Relaxed structures from a DFT study of Er on Nb's site in Nb2O5 (C2/c)

They can include metastable forms and reference structures, such as a clean host or a free molecule. Learned potentials proposed many of the starting structures, and made any amorphous part.

A periodic cell (ErNb19O50, charge -2), relaxed in DD-RSH-CAM with forces of up to 0.23 eV/Å left:
70
Lattice="6.3972 -7.3394 0.0298 -7.8231 -2.4465 5.3619 -4.9713 -7.3394 -5.4214" pbc="T T T"
Nb -0.763 -13.501 -4.074
O -5.584 -6.961 -4.075
Nb -3.528 -11.049 -4.035
Er -3.578 -6.199 -4.018
O -1.787 -15.02 -3.364
O -1.715 -10.115 -3.417
O 2.085 -11.848 -2.753
O -4.194 -9.492 -2.822
O -0.744 -12.479 -2.589
O -7.14 -10.023 -2.64
O -0.785 -7.582 -2.625
O -3.208 -11.851 -2.058
O 3.167 -9.423 -1.997
O -3.229 -7.035 -1.889
Nb -4.32 -13.502 -1.353
O -6.076 -12.725 -1.442
Nb -1.48 -11.027 -1.399
Nb -7.833 -8.516 -1.401
Nb 2.115 -10.922 -1.294
O 0.325 -10.329 -1.322
Nb -4.23 -8.554 -1.314
O -6.028 -7.933 -1.345
Nb -1.455 -6.076 -1.347
Nb 2.155 -6.087 -1.339
O 0.36 -5.498 -1.332
O -8.796 -11.961 -0.778
O -2.392 -14.338 -0.687
O -2.44 -9.455 -0.672
O 3.927 -7.013 -0.688
O -2.444 -4.563 -0.683
O -4.93 -14.88 -0.415
O -4.907 -10.048 -0.103
O 1.48 -7.632 -0.135
O -4.924 -5.131 -0.112
O 1.474 -2.735 -0.1
O -7.829 -9.528 0.048
O -7.842 -14.447 0.064
O -1.456 -11.95 0.104
O -1.442 -7.073 0.12
O -1.484 -2.198 0.075
O -10.205 -10.298 0.504
O -3.95 -12.559 0.67
O -3.949 -7.665 0.696
O 2.388 -5.217 0.651
O -3.946 -2.754 0.707
O -6.73 -11.654 1.284
Nb -8.573 -11.042 1.276
Nb -2.152 -8.605 1.308
O -6.744 -6.736 1.323
Nb -8.556 -6.129 1.303
Nb -4.955 -6.134 1.349
O -0.366 -4.275 1.34
Nb -2.176 -3.693 1.332
Nb -4.96 -11.059 1.359
O -0.357 -9.198 1.376
Nb 1.439 -8.544 1.387
O -3.145 -10.099 2.015
O -9.448 -7.596 2.047
O -3.145 -5.222 1.988
O 0.772 -7.006 2.48
O -5.65 -9.533 2.555
O -5.605 -4.67 2.583
O -2.174 -7.597 2.772
O -8.562 -5.089 2.752
O -4.662 -7.035 3.351
O -4.665 -2.124 3.363
Nb -2.86 -10.967 4.025
Nb -2.838 -6.108 4.009
O -7.441 -3.032 4.049
Nb -5.638 -3.646 4.061

A periodic cell (ErNb19O50, charge -1, net moment 1 μB), relaxed in DD-RSH-CAM with forces of up to 0.12 eV/Å left:
70
Lattice="6.3972 -7.3394 0.0298 -7.8231 -2.4465 5.3619 -4.9713 -7.3394 -5.4214" pbc="T T T"
Nb -0.779 -13.499 -4.065
Nb -3.518 -11.007 -4.069
O -5.593 -6.95 -4.07
Er -3.583 -6.272 -3.924
O -1.801 -15.01 -3.355
O -1.717 -10.109 -3.414
O 2.083 -11.848 -2.769
O -4.187 -9.461 -2.838
O -0.766 -12.463 -2.582
O -7.156 -10.024 -2.62
O -0.805 -7.572 -2.633
O -3.23 -11.827 -2.059
O 3.179 -9.429 -2
O -3.242 -7.033 -1.856
Nb -4.202 -13.365 -1.455
O -6.018 -12.845 -1.367
Nb -1.405 -10.983 -1.388
Nb -7.826 -8.533 -1.418
Nb 2.16 -10.946 -1.295
O 0.36 -10.31 -1.296
Nb -4.234 -8.572 -1.299
O -6.044 -7.924 -1.343
Nb -1.435 -6.081 -1.336
Nb 2.161 -6.091 -1.336
O 0.365 -5.49 -1.325
O -8.785 -11.961 -0.78
O -2.537 -14.379 -0.695
O -2.434 -9.459 -0.676
O 3.925 -7.008 -0.677
O -2.434 -4.556 -0.676
O -4.925 -14.938 -0.415
O -4.912 -10.058 -0.11
O 1.481 -7.621 -0.13
O -4.912 -5.139 -0.12
O 1.459 -2.728 -0.14
O -7.833 -9.52 0.044
O -7.835 -14.454 0.077
O -1.472 -11.977 0.066
O -1.435 -7.072 0.132
O -1.479 -2.195 0.081
O -10.212 -10.289 0.486
O -3.954 -12.559 0.671
O -3.951 -7.671 0.705
O 2.391 -5.193 0.66
O -3.941 -2.753 0.705
O -6.735 -11.649 1.289
Nb -8.573 -11.031 1.268
Nb -2.157 -8.605 1.321
O -6.758 -6.732 1.297
Nb -8.58 -6.128 1.317
Nb -4.968 -6.133 1.346
Nb -2.167 -3.699 1.337
Nb -4.961 -11.065 1.365
O -0.355 -9.198 1.374
Nb 1.443 -8.569 1.367
O -0.358 -4.265 1.373
O -3.149 -10.1 2.017
O -3.119 -5.222 1.989
O -9.469 -7.596 2.056
O 0.766 -6.974 2.474
O -5.653 -9.532 2.558
O -5.597 -4.667 2.569
O -2.167 -7.608 2.791
O -8.557 -5.089 2.755
O -4.681 -2.111 3.345
O -4.65 -7.033 3.356
Nb -2.857 -10.961 4.034
Nb -2.857 -6.132 4.02
Nb -5.644 -3.628 4.037
O -7.442 -3.022 4.041
